With MACE-MPA-0 (machine-learned potential), we obtain for C54 titanium disilicide (Fddd) (ε_biax = +2.4% in the (001) plane) a volume of 14.5 Å³/atom. Experiment gives unstrained TiSi2 (Fddd) a volume of 14.14 Å³/atom (diffraction).
With PBE, we obtain for monoclinic Cu2InLaO4 (C2/m) (remark: without LO-TO splitting) a maximum zone-center phonon frequency (no LO-TO splitting) of 624 cm^-1.
With r2SCAN, we obtain for Mn2Au (Cmcm) a near-Fermi-level density of states (DOS, window half-width ≈ 0.4 eV) of 0.613 states/eV per atom and a maximum spin magnetic moment on a single atom of 3.700 μ_B. Measurements on Mn2Au (I4/mmm) find an ordered moment of 4.56 μB (single crystal, for Mn, 295 K, single-crystal neutron diffraction).
Calculations on CsKPdBr4 (Pmmm) with r2SCAN+SOC yield a min. optical phonon freq. at Γ (imag. as negative) of 50.80 cm^-1.
With PET-OMAD-S+D3(BJ) (machine-learned potential), we obtain for NaLiTaVO6 (R3) (+1.2% biaxial strain in the (11-20) plane) a volume of 10.5 Å³/atom.
With PBEsol, we obtain for orthorhombic GeO4Te (Cmmm) (remark: without LO-TO splitting) a maximum zone-center phonon frequency (no LO-TO splitting) of 684 cm^-1.
Calculations on orthorhombic CaCoFeO4 (Pmmn) with PBE+U yield an a of 5.856 Å, a unit-cell parameter b of 11.09 Å and a c-axis lattice parameter of 5.048 Å.
Calculations on rhombohedral AlGa3In3Sb7 (R3m) with PBE+D3(BJ) yield a theoretical energy band gap of 0.00 eV.
Calculations on monoclinic F6Fe2K (C2/c) with PBE+U yield an a of 10.46 Å, a unit-cell parameter b of 10.64 Å, a c-axis lattice parameter of 7.228 Å and an interaxial angle β in the conventional cell of 133.6 degrees.
Calculations on LiNbO3-type zinc metatitanate with PET-OMAD-S (machine-learned potential) yield a volume of 10.2 Å³/atom.
Calculations on orthorhombic GeSi (Ama2) (shear strain of +3% between the [001] and [010] directions) with Tersoff (force field) yield a strain energy E_s of 4.103 meV per atom and a shearing stress of 2.058 GPa.
With MACE-MPA-0 (machine-learned potential), we obtain for monoclinic Ga5SbSe4Te5 (Cm) (remark: doubtful: it relaxed to a cell whose proportions differ from the given one's by over 8%) a volume of 30.2 Å³/atom.
Calculations on cubic Cd2Pt (Fm-3m) (lattice fixed to that of PtGa2) with PBEsol yield a theoretical energy band gap of 0.00 eV.
With GW (G₀W₀@PBE), we obtain for zinc-blende GaAs (F-43m) (+1% biaxial strain in the (110) plane) a theoretical E_g (direct) of 0.789 eV. In the lab, unstrained GaAs (F-43m) shows a band gap of 1.43 eV (bulk).
Calculations on orthorhombic GeSn (Pmna) (under biaxial strain of +1% in the (001) plane, other dimensions fixed) with rSCAN yield a near-Fermi-level density of states (DOS, window half-width ≈ 0.2 eV) of 0.070 states/eV per atom, a strain energy E_s of 2.155 meV per atom and an average of the two in-plane principal stresses (tension taken as positive) of 1.160 GPa.
Calculations on hexagonal molybdenum monophosphide (MoP) (P-6m2) (ε_biax = -0.75% in the (0001) plane) with LDA yield a volume of 13.8 Å³/atom. In the lab, unstrained MoP (P-6m2) shows a volume of 14.35 Å³/atom (diffraction).
With PBEsol, we obtain for trigonal GeSeSn2Te2 (P-3m1) (ε_biax = +1.6% in the (0001) plane) a perpendicular strain ε_⊥ along the (0001) normal of -2.139 %.
Calculations on rhombohedral InN5Sc4 (R-3m) with PET-MAD-S 1.6 (machine-learned potential) yield a stiffness matrix element C44 of 126.3 GPa.
Calculations on MnP-type PtGe (Pnma) with r2SCAN yield a distance from Ge to its farthest first-shell neighbor of 2.684 Å.
Calculations on trigonal Cd3STe5Zn3 (P3m1) with PET-OMat-S+D3(BJ) (machine-learned potential) yield a compression modulus of 46 GPa.
With PBE, we obtain for GaAl4P5 (Imm2) (+0.5% uniaxial strain along [010]) an orientationally averaged effective hole mass (harmonic average) of 0.319 m_0, a strain energy E_s of 0.203 meV per atom and a uniaxial stress (+ tensile, − compressive) of 0.620 GPa.
With PBE, we obtain for rhombohedral lutetium orthoaluminate (LuAlO3) (R3c) (remark: doubtful: it includes the strain energy of another functional's geometry) an enthalpy of formation of -3.30 eV/atom.
Calculations on HfTi3O8 (C222) (+3% biaxial strain in the (010) plane) with MACE-MPA-0+D3(BJ) (machine-learned potential) yield a volume of 12.4 Å³/atom.
Calculations on tetragonal CrO9W2 (P4/mmm) (lattice fixed to that of W2MoO9) with LAK yield a near-Fermi-level density of states (DOS, window half-width ≈ 0.4 eV) of 0.343 states/eV per atom, a spin polarization near the Fermi level of 13.82 % and a maximum spin magnetic moment on a single atom of 0.207 μ_B.
With PBEsol, we obtain for monoclinic BST 50/50 (BaSrTi2O6) (Cm) (ε_biax = -1.6% in the (010) plane) an orientationally averaged effective hole mass (harmonic average) of 1.121 m_0, a strain energy E_s of 6.749 meV per atom and an average of the two in-plane principal stresses (tension taken as positive) of -5.602 GPa.
With PBEsol, we obtain for Ru2Ga (Cmmm) a volume of 14.0 Å³/atom.
With PBE, we obtain for tetragonal Ba3HfO9Ti2 (P4mm) an electron band mass of 0.68 m_0.
With PBE, we obtain for rhombohedral tetraaluminium tricarbide (R-3m) an electron band mass of 0.35 m_0.
With PBEsol, we obtain for tetragonal MgS5Zn4 (I-4) an electron band mass of 0.19 m_0.
With PBE+SOC, we obtain for trigonal AsGa2InN2 (P3m1) a near-Fermi-level density of states (DOS, window half-width ≈ 0.2 eV) of 0.110 states/eV per atom.
Calculations on hexagonal niobium disilicide (ε_biax = -2.4% in the (0001) plane) with MACE-MPA-0 (machine-learned potential) yield a strain energy E_s of 21.59 meV per atom and an average of the two in-plane principal stresses (tension taken as positive) of -10.24 GPa.
With HSE06, we obtain for monoclinic Mo4S2SeTe5 (Pm) a theoretical E_g (direct) of 1.259 eV.